First-principles data

Task: estimate the PBEsol on HSE06 bands + SOC result for Al2PSb (R3m) (remark: doubtful: the k-mesh, or the interpolation on it, may be too coarse).
Answer: isotropically averaged hole mobility (T = 300 K) 638.7 cm2/V·s, hole mobility perpendicular to the c axis at 300 K 894.8 cm2/V·s and hole mobility parallel to c at T = 300 K 126.6 cm2/V·s

In experiments on unstrained InN (wurtzite, P63mc), the hole mobility is 30 cm²/(V s) (300 K).
Task: estimate the PBEsol on HSE06 bands + SOC result for InN (F-43m) (-1.6% biaxial strain in the (001) plane) (remark: doubtful).
Answer: isotropically averaged hole mobility (T = 300 K) 150.1 cm2/V·s, mean in-plane hole mobility at 300 K (plane of strain) 161.4 cm2/V·s and out-of-plane hole mobility at 300 K (normal to the strain plane) 127.3 cm2/V·s

Q: What does PBEsol on HSE06 bands + SOC give for MgAl2GeN4 (I-42m) (-1.5% biaxial strain in the (100) plane) (remark: doubtful)?
A: The isotropically averaged hole mobility (T = 300 K) is 27.65 cm2/V·s, the mean in-plane hole mobility at 300 K (plane of strain) is 32.77 cm2/V·s and the out-of-plane hole mobility at 300 K (normal to the strain plane) is 17.43 cm2/V·s.

Task: estimate the PBEsol on HSE06 bands + SOC result for N2SiZn (R3m) (20 GPa) (remark: doubtful).
Answer: isotropically averaged hole mobility (T = 300 K) 58.88 cm2/V·s, hole mobility perpendicular to the c axis at 300 K 80.44 cm2/V·s and hole mobility parallel to c at T = 300 K 15.77 cm2/V·s

Q: What does PBEsol on HSE06 bands + SOC give for GeSi (R-3m) (-0.75% (0001) biaxial strain) (remark: doubtful)?
A: The isotropically averaged hole mobility (T = 300 K) is 4515 cm2/V·s, the mean in-plane hole mobility at 300 K (plane of strain) is 6245 cm2/V·s and the out-of-plane hole mobility at 300 K (normal to the strain plane) is 1055 cm2/V·s.

Q: What does PBEsol on HSE06 bands + SOC give for AsB2Sb (R3m) (+0.8% (0001) biaxial strain) (remark: doubtful)?
A: The isotropically averaged hole mobility (T = 300 K) is 3362 cm2/V·s and the out-of-plane hole mobility at 300 K (normal to the strain plane) is 1359 cm2/V·s.

Q: What does PBEsol on HSE06 bands + SOC give for GeSi3 (R3m) (-0.8% (0001) biaxial strain) (remark: doubtful)?
A: The isotropically averaged hole mobility (T = 300 K) is 1749 cm2/V·s, the mean in-plane hole mobility at 300 K (plane of strain) is 2320 cm2/V·s and the out-of-plane hole mobility at 300 K (normal to the strain plane) is 607.1 cm2/V·s.

Q: What does PBEsol on HSE06 bands + SOC give for In2GaP3 (I-4m2) (at 8 GPa)?
A: The isotropically averaged hole mobility (T = 300 K) is 369.5 cm2/V·s, the hole mobility perpendicular to the c axis at 300 K is 378.7 cm2/V·s and the hole mobility parallel to c at T = 300 K is 351.1 cm2/V·s.

Task: estimate the PBEsol on HSE06 bands + SOC result for AlN2Sc (R-3m) (+3% (0001) biaxial strain) (remark: doubtful).
Answer: isotropically averaged hole mobility (T = 300 K) 289.6 cm2/V·s and out-of-plane hole mobility at 300 K (normal to the strain plane) 503.5 cm2/V·s

Task: estimate the PBEsol on HSE06 bands + SOC result for AlB2P2As (I-4m2) (remark: doubtful).
Answer: isotropically averaged hole mobility (T = 300 K) 1049 cm2/V·s, hole mobility perpendicular to the c axis at 300 K 1072 cm2/V·s, hole mobility parallel to c at T = 300 K 1004 cm2/V·s, mean in-plane hole mobility at 300 K (plane of strain) 1072 cm2/V·s and out-of-plane hole mobility at 300 K (normal to the strain plane) 1004 cm2/V·s

Task: estimate the PBEsol on HSE06 bands + SOC result for PtS4Sn (P-3m1) (1 GPa) (remark: doubtful).
Answer: isotropically averaged hole mobility (T = 300 K) 21.11 cm2/V·s, hole mobility perpendicular to the c axis at 300 K 15.71 cm2/V·s and hole mobility parallel to c at T = 300 K 31.89 cm2/V·s

Task: estimate the PBEsol on HSE06 bands + SOC result for InN2Sc (I41/amd) (remark: doubtful).
Answer: isotropically averaged hole mobility (T = 300 K) 100.7 cm2/V·s, hole mobility perpendicular to the c axis at 300 K 149.6 cm2/V·s, hole mobility parallel to c at T = 300 K 2.869 cm2/V·s, mean in-plane hole mobility at 300 K (plane of strain) 149.6 cm2/V·s and out-of-plane hole mobility at 300 K (normal to the strain plane) 2.869 cm2/V·s

Q: What does PBEsol on HSE06 bands + SOC give for Si3Sn (R3m) (-0.8% (0001) biaxial strain) (remark: doubtful: the k-mesh, or the interpolation on it, may be too coarse)?
A: The isotropically averaged hole mobility (T = 300 K) is 2954 cm2/V·s, the mean in-plane hole mobility at 300 K (plane of strain) is 4032 cm2/V·s and the out-of-plane hole mobility at 300 K (normal to the strain plane) is 799.0 cm2/V·s.

Task: estimate the PBEsol on HSE06 bands + SOC result for CsKMg2Sb2 (P4mm).
Answer: isotropically averaged hole mobility (T = 300 K) 49.81 cm2/V·s, hole mobility perpendicular to the c axis at 300 K 69.05 cm2/V·s and hole mobility parallel to c at T = 300 K 11.33 cm2/V·s

Task: estimate the PBEsol on HSE06 bands + SOC result for β-Li3Sb (+1% (001) biaxial strain) (remark: doubtful: the differences between the cells may be largely numerical noise or rounding).
Answer: isotropically averaged hole mobility (T = 300 K) 98.30 cm2/V·s, mean in-plane hole mobility at 300 K (plane of strain) 99.17 cm2/V·s and out-of-plane hole mobility at 300 K (normal to the strain plane) 96.54 cm2/V·s

Task: estimate the PBEsol on HSE06 bands + SOC result for GeLiRhZr (F-43m).
Answer: isotropically averaged hole mobility (T = 300 K) 24.93 cm2/V·s

Experimentally, Se2W (P63/mmc) has a hole mobility of 80 cm²/(V s), a hole mobility of 178 cm²/(V s) (4.3e+16 carriers per cm³, in the basal plane, 295 K, Hall mobility, van der Pauw Hall effect) and a hole mobility of 80 cm²/(V s) (1e+16 carriers per cm³, 295 K, Hall mobility, Hall coefficient and conductivity).
Task: estimate the PBEsol on HSE06 bands + SOC result for 2H-Se2W.
Answer: isotropically averaged hole mobility (T = 300 K) 448.6 cm2/V·s, hole mobility perpendicular to the c axis at 300 K 509.2 cm2/V·s and hole mobility parallel to c at T = 300 K 327.5 cm2/V·s

Task: estimate the PBEsol on HSE06 bands + SOC result for 3R-MoTe2 (R3m) (+1.5% biaxial strain in the (0001) plane).
Answer: isotropically averaged hole mobility (T = 300 K) 68.07 cm2/V·s and mean in-plane hole mobility at 300 K (plane of strain) 87.69 cm2/V·s

Q: What does PBEsol on HSE06 bands + SOC give for GeSi5 (P3m1) (-0.75% (0001) biaxial strain)?
A: The isotropically averaged hole mobility (T = 300 K) is 1454 cm2/V·s, the mean in-plane hole mobility at 300 K (plane of strain) is 1924 cm2/V·s and the out-of-plane hole mobility at 300 K (normal to the strain plane) is 513.7 cm2/V·s.

Task: estimate the PBEsol on HSE06 bands + SOC result for tetragonal PbTiO3 (P4mm) (-1.2% uniaxial strain along [100]).
Answer: isotropically averaged hole mobility (T = 300 K) 59.15 cm2/V·s, hole mobility parallel to the applied stress at 300 K 76.53 cm2/V·s and 300 K mobility of holes averaged over directions perpendicular to the stress 50.45 cm2/V·s

Q: What does PBEsol on HSE06 bands + SOC give for MgAgAs-type GePtTi (-1% uniaxial strain parallel to [111])?
A: The isotropically averaged hole mobility (T = 300 K) is 104.3 cm2/V·s, the hole mobility parallel to the applied stress at 300 K is 169.4 cm2/V·s and the 300 K mobility of holes averaged over directions perpendicular to the stress is 71.71 cm2/V·s.

Q: What does PBEsol on HSE06 bands + SOC give for AlHSnSr (P3m1)?
A: The isotropically averaged hole mobility (T = 300 K) is 636.0 cm2/V·s and the hole mobility perpendicular to the c axis at 300 K is 865.8 cm2/V·s.

Q: What does PBEsol on HSE06 bands + SOC give for AlGa3P4 (P-4m2) (+1.5% (001) biaxial strain)?
A: The isotropically averaged hole mobility (T = 300 K) is 350.2 cm2/V·s, the mean in-plane hole mobility at 300 K (plane of strain) is 293.9 cm2/V·s and the out-of-plane hole mobility at 300 K (normal to the strain plane) is 462.9 cm2/V·s.

Measurements on Al0.5In0.5Sb (alloy, F-43m) find a hole mobility of 80 cm²/(V s) (298 K). Measurements on In0.5Al0.5Sb (alloy, F-43m) find a hole mobility of 80 cm²/(V s) (298 K, p-type).
Task: estimate the PBEsol on HSE06 bands + SOC result for InAlSb2 (P-4m2).
Answer: isotropically averaged hole mobility (T = 300 K) 606.7 cm2/V·s, hole mobility perpendicular to the c axis at 300 K 660.8 cm2/V·s and hole mobility parallel to c at T = 300 K 498.6 cm2/V·s